Calculated properties

According to G0W0 from r2SCAN, InSiTe3 (P-31m) has a G0W0 onset of fast impact ionisation for electrons of 4.4 eV, a theoretical G₀W₀ bandgap Eg entering the impact ionisation rates of 1.07 eV, an onset energy of fast impact ionization for holes (G0W0) of 2.5 eV and a G0W0 quasiparticle lifetime of electrons 15 eV above the conduction band minimum of 0.52 fs.
At the G0W0 from r2SCAN level, Li2AuPO4 (Pmn21) shows a G0W0 onset of fast impact ionisation for electrons of 11.4 eV, a theoretical G₀W₀ bandgap Eg entering the impact ionisation rates of 4.91 eV, an onset energy of fast impact ionization for holes (G0W0) of 9.4 eV and a G0W0 quasiparticle lifetime of electrons 15 eV above the conduction band minimum of 2.48 fs.
At the G0W0 from r2SCAN level, Be4HfN4 (I4/m) shows a G0W0 onset of fast impact ionisation for electrons of 4.1 eV, a theoretical G₀W₀ bandgap Eg entering the impact ionisation rates of 1.13 eV, an onset energy of fast impact ionization for holes (G0W0) of 3.2 eV and a G0W0 quasiparticle lifetime of electrons 15 eV above the conduction band minimum of 1.59 fs.
At the G0W0 from r2SCAN level, Sr2PbTiO6 (P2_1/c) shows a G0W0 onset of fast impact ionisation for electrons of 9.1 eV, an onset energy of fast impact ionization for holes (G0W0) of 6.9 eV, a G0W0 quasiparticle lifetime of electrons 15 eV above the conduction band minimum of 1.28 fs and a theoretical G₀W₀ bandgap Eg entering the impact ionisation rates of 3.53 eV.
According to G0W0 from r2SCAN, AgZnInF6 (R3) has a G0W0 onset of fast impact ionisation for electrons of 14.3 eV, a theoretical G₀W₀ bandgap Eg entering the impact ionisation rates of 5.69 eV and a G0W0 quasiparticle lifetime of electrons 15 eV above the conduction band minimum of 7.39 fs.
According to G0W0 from r2SCAN, InZrI3 (P-31m) has a G0W0 onset of fast impact ionisation for electrons of 2.6 eV, an onset energy of fast impact ionization for holes (G0W0) of 4.3 eV, a G0W0 quasiparticle lifetime of electrons 15 eV above the conduction band minimum of 0.49 fs and a theoretical G₀W₀ bandgap Eg entering the impact ionisation rates of 1.36 eV.
At the G0W0 from r2SCAN level, Mg4HfN4 (I-4) shows a G0W0 onset of fast impact ionisation for electrons of 6.6 eV, a theoretical G₀W₀ bandgap Eg entering the impact ionisation rates of 2.40 eV, an onset energy of fast impact ionization for holes (G0W0) of 12.2 eV and a G0W0 quasiparticle lifetime of electrons 15 eV above the conduction band minimum of 0.71 fs.
At the G0W0 from r2SCAN level, Cs4HgCdSn2 (P4_2/m) shows a G0W0 onset of fast impact ionisation for electrons of 2.3 eV, a G0W0 quasiparticle lifetime of electrons 15 eV above the conduction band minimum of 0.48 fs and a theoretical G₀W₀ bandgap Eg entering the impact ionisation rates of 1.15 eV.
According to G0W0 from r2SCAN, CsKHgGe (Ama2) has a G0W0 onset of fast impact ionisation for electrons of 2.4 eV, a theoretical G₀W₀ bandgap Eg entering the impact ionisation rates of 0.88 eV, an onset energy of fast impact ionization for holes (G0W0) of 1.4 eV and a G0W0 quasiparticle lifetime of electrons 15 eV above the conduction band minimum of 0.45 fs.
According to G0W0 from r2SCAN, Rb2TiTe5 (I4/mcm) has a G0W0 onset of fast impact ionisation for electrons of 3.6 eV, an onset energy of fast impact ionization for holes (G0W0) of 2.6 eV, a G0W0 quasiparticle lifetime of electrons 15 eV above the conduction band minimum of 0.43 fs and a theoretical G₀W₀ bandgap Eg entering the impact ionisation rates of 1.35 eV.
According to G0W0 from r2SCAN, Li2CdGa2O5 (C222) has a G0W0 onset of fast impact ionisation for electrons of 10.9 eV, an onset energy of fast impact ionization for holes (G0W0) of 12.2 eV, a G0W0 quasiparticle lifetime of electrons 15 eV above the conduction band minimum of 2.93 fs and a theoretical G₀W₀ bandgap Eg entering the impact ionisation rates of 3.92 eV.
According to G0W0 from r2SCAN, zirconium diiodide (P6_3/mmc) has a G0W0 onset of fast impact ionisation for electrons of 2.7 eV, a theoretical G₀W₀ bandgap Eg entering the impact ionisation rates of 0.75 eV, an onset energy of fast impact ionization for holes (G0W0) of 4.6 eV and a G0W0 quasiparticle lifetime of electrons 15 eV above the conduction band minimum of 0.49 fs. In experiments on ZrI2 (α (β-MoTe2 type), P21/m), the band gap is 0.1 eV (approximate, electrical).
At the G0W0 from r2SCAN level, Cs4AgCdSnSb (Cm) shows a G0W0 onset of fast impact ionisation for electrons of 3.4 eV, an onset energy of fast impact ionization for holes (G0W0) of 2.8 eV, a G0W0 quasiparticle lifetime of electrons 15 eV above the conduction band minimum of 0.58 fs and a theoretical G₀W₀ bandgap Eg entering the impact ionisation rates of 1.15 eV.
According to G0W0 from r2SCAN, LiGaO2 (Pna21) has a G0W0 onset of fast impact ionisation for electrons of 13.4 eV, a theoretical G₀W₀ bandgap Eg entering the impact ionisation rates of 6.20 eV and a G0W0 quasiparticle lifetime of electrons 15 eV above the conduction band minimum of 4.92 fs. Experiment gives it a band gap of 5.6 eV (powder, optical band gap).
At the G0W0 from r2SCAN level, Li2TiSe3 (C2/m) shows a G0W0 onset of fast impact ionisation for electrons of 4.8 eV, an onset energy of fast impact ionization for holes (G0W0) of 2.9 eV, a G0W0 quasiparticle lifetime of electrons 15 eV above the conduction band minimum of 0.49 fs and a theoretical G₀W₀ bandgap Eg entering the impact ionisation rates of 1.24 eV.
According to G0W0 from r2SCAN, molybdenum ditelluride (P6_3/mmc) has a G0W0 onset of fast impact ionisation for electrons of 3.2 eV, a theoretical G₀W₀ bandgap Eg entering the impact ionisation rates of 0.80 eV, an onset energy of fast impact ionization for holes (G0W0) of 3.1 eV and a G0W0 quasiparticle lifetime of electrons 15 eV above the conduction band minimum of 0.54 fs. In experiments on it, the band gap is 1.0 eV (2H, indirect, bulk).
According to G0W0 from r2SCAN, barium ditelluride (P6_3/mmc) has a G0W0 onset of fast impact ionisation for electrons of 4.1 eV, a theoretical G₀W₀ bandgap Eg entering the impact ionisation rates of 2.26 eV, an onset energy of fast impact ionization for holes (G0W0) of 9.0 eV and a G0W0 quasiparticle lifetime of electrons 15 eV above the conduction band minimum of 0.54 fs.
At the G0W0 from r2SCAN level, HfI2 (P6_3/mmc) shows a G0W0 onset of fast impact ionisation for electrons of 2.7 eV, a theoretical G₀W₀ bandgap Eg entering the impact ionisation rates of 0.95 eV, an onset energy of fast impact ionization for holes (G0W0) of 4.9 eV and a G0W0 quasiparticle lifetime of electrons 15 eV above the conduction band minimum of 0.50 fs.
According to G0W0 from r2SCAN, PbCd2TiO6 (R3) has a G0W0 onset of fast impact ionisation for electrons of 7.2 eV, a theoretical G₀W₀ bandgap Eg entering the impact ionisation rates of 2.46 eV, an onset energy of fast impact ionization for holes (G0W0) of 4.0 eV and a G0W0 quasiparticle lifetime of electrons 15 eV above the conduction band minimum of 1.20 fs.
According to G0W0 from r2SCAN, hexagonal gallium(II) telluride has a G0W0 onset of fast impact ionisation for electrons of 5.3 eV, a theoretical G₀W₀ bandgap Eg entering the impact ionisation rates of 1.16 eV, an onset energy of fast impact ionization for holes (G0W0) of 5.1 eV and a G0W0 quasiparticle lifetime of electrons 15 eV above the conduction band minimum of 0.52 fs. In experiments on GaTe (P63/mmc), the smallest direct gap is 1.45 eV (film, optical transmission).